DFT results

We ran HSE on CaZnO2 (Cmcm) and found that its computed minimum vertical band gap is 3.916 eV.

When MgGeP2 (I-42d) is calculated with evGW0@r2SCAN, the computed minimum vertical band gap is 2.102 eV. In the lab, MgGeP2 (sphalerite, F-43m) shows a band gap of 2.0 eV.

When CNSi2Zr4 (P-3m1) is calculated with r²SCAN, the average volume per atom is 15.8 Å^3/atom.

We ran PET-OMAD-S (machine-learned potential) on As3Ga5In2N4 (Cm) and found that its lowest optical-branch frequency at the BZ center (negative for an imaginary mode) is 57.29 cm-1.

When LiNaPbSe4Zn (Pc) is calculated with r²SCAN, the ΔE_f is -0.81 eV per atom.

We ran r²SCAN on InPt3 (P63/mmc) and found that its average volume per atom is 16.3 Å^3/atom. Experimentally, InPt3 (Pm-3m) has a volume of 15.86 Å³/atom (diffraction).

When AlN5Sc2Y2 (R-3m) is calculated with r2SCAN+rVV10, the ΔE_f is -1.89 eV per atom.

We ran DFT-LDA on W3MoRu2 (Cmmm) (remark: doubtful: it includes the strain energy of another functional's geometry) and found that its ΔE_f is 0.19 eV per atom.

We ran r2SCAN+SOC on Au7Sn (Fm-3m) and found that its N(E) within ~0.2 eV of E_F is 0.284 states/eV per atom.

When BaPbSe2 (R-3m) is calculated with optB88-vdW, the ΔE_f is -1.50 eV per atom.

When MgScZr2N (P4/mmm) is calculated with MS-PBEl, the N(E) within ~0.2 eV of E_F is 0.458 states/eV per atom.

When AlAsSZn (R3m) is calculated with GGA-PBEsol, the electron effective mass is 0.16 m₀.

When La6O2Sn3 (I4/mmm) is calculated with r2SCAN+rVV10, the average volume per atom is 28.9 Å^3/atom.

When C11b PdTi2 is calculated with DFT-LDA, the ΔE_f is -0.48 eV per atom.

When L12 GeNi3 is calculated with HSE, the N(E) within ~0.2 eV of E_F is 0.354 states/eV per atom and the ⟨v_F⟩ is 1.889 10⁵ m/s.

We ran r2SCAN+rVV10 on N2SiZn (R3m) (-1.5% (10-10) biaxial strain, out-of-plane dimension fixed) and found that its computed energy gap is 1.27 eV.